How well do first-principles methods describe TbIrGe2 (Immm)?

Volume. Calculations give 18.97 Å³/atom with r2SCAN. Measurements give 18.68 Å³/atom (diffraction).